Calculated properties

At the r²SCAN+rVV10 level, Ti$_3$CrSe$_6$S$_2$ (R$\bar{3}$m) shows a bulk modulus of 51 GPa.
According to DFT-r2SCAN, YBO$_3$ (yttrium borate) (Pm$\bar{3}$m) has a bulk modulus of 264 GPa. In the lab, YBO3 (monoclinic pseudo-vaterite, C2/c) shows a bulk modulus of 164 GPa (high-pressure powder XRD).
At the r²SCAN+U level, copper metaborate (CuB2O4) (C2/c, No. 15) shows a bulk modulus of 213 GPa.
At the DFT-r2SCAN level, ScCuS$_2$ (P3m1) shows a bulk modulus of 91 GPa.
According to r²SCAN+U+rVV10, Fe2Cr2O9 (P-1) has a bulk modulus of 74 GPa.
According to DFT-r2SCAN, AuReTiHf (P4/nmm) has a bulk modulus of 184 GPa.
At the r²SCAN+rVV10 level, Zr2N2Te (P-3m1) shows a bulk modulus of 144 GPa.
According to DFT-r2SCAN, MoB (Fm-3m) has a bulk modulus of 286 GPa. Measurements on MoB (I41/amd) find a bulk modulus of 311 GPa (powder, angle-dispersive X-ray diffraction in a diamond anvil cell).
At the r²SCAN+U level, Fe6In7AlO21 (P63/m) shows a bulk modulus of 190 GPa.
According to DFT-r2SCAN, CsBH$_4$ (cesium borohydride) (F$\bar{4}$3m) has a bulk modulus of 12 GPa.
At the DFT-PBEsol level, W$_6$Mg$_3$ScSi$_8$ (P1) shows a bulk modulus of 177 GPa.
According to DFT-r2SCAN, Fe$_3$Mo$_2$W$_2$ (P6/mmm) has a bulk modulus of 235 GPa.